We ran r²SCAN on ZrGeSi2O8 (P3) (under 4 GPa pressure) and found that its lattice parameter a is 4.995 Å, its length of lattice vector c is 9.258 Å, its mass per unit volume is 2.889 g/cm^3, its average nearest-neighbour interatomic distance is 1.645 Å, its minimum first-shell distance around Zr is 1.945 Å and its longest center-to-vertex distance in the Zr coordination polyhedron is 1.945 Å.

When Cs2LiYCl6 (P4/mmm) (P4/mmm order with 33% unlike pairs) is calculated with PBEsol, the energy difference ΔE with respect to the Fm-3m ordered configuration is 71.49 meV atom⁻¹.

When SbO2 (antimony tetroxide) (P42/mnm) is calculated with PBE, the calculated energy gap is 0.00 eV. As measured, SbO2 (Pna21) has a band gap of 3.26 eV (powder, UV-vis absorption at room temperature).

We ran PBE on a sheet of Sb2Te3 and found that its lattice parameter a is 4.282 Å, its length of lattice vector b is 10.78 Å, its average nearest-neighbour interatomic distance is 2.921 Å and its geometric thickness (center to center of the outermost atoms) is 6.491 Å.